DFT results

## GeSi2O6 (space group C222)
PBEsol results
electron effective mass m*: 0.54 m_0

## NbTi3Si2Ge2 (space group Pmm2)
r2SCAN results
formation energy: -0.40 eV atom⁻¹

## Ni3PtCo3Fe (space group P4mm, tetragonal), uniaxial strain ε = +2% along [001]
EAM (force field) results
elastic strain energy: 0.931 meV atom⁻¹
uniaxial tensile stress (negative in compression): 1.405 GPa

## AuK2F4 (space group C2/m, monoclinic), initial symmetry C2/m
PBE results
remark: doubtful
electronic DOS in a window of about ±0.4 eV centered on the Fermi energy: 0.381 states/eV per atom

## Al2AsSb (space group P-4m2)
PBE+D3(BJ) results
elastic stiffness constant C13: 46.29 GPa
elastic stiffness constant C33: 92.16 GPa
elastic stiffness constant C44: 43.66 GPa
νH: 0.267
empirical-model Hv: 5.140 GPa
longitudinal wave speed cL in a polycrystal: 5.157 km/s

## Pb2SSe (space group P4/nmm, tetragonal)
CHGNet 0.3.0 (machine-learned potential) results
V/N: 28.8 A^3/atom

## tetragonal lanthanum carbide
PBE+D3(BJ) results
bulk modulus K: 101 GPa
observed: bulk modulus = 76.3 GPa (tetragonal CaC2-type, 300 K, synchrotron powder XRD in diamond anvil cell)

## In3TeSeS (space group Cm, monoclinic)
HSE06 results
remark: doubtful: the step to a band edge, which was taken from another method's bands, may not hold here
theoretical energy gap: 0.97 eV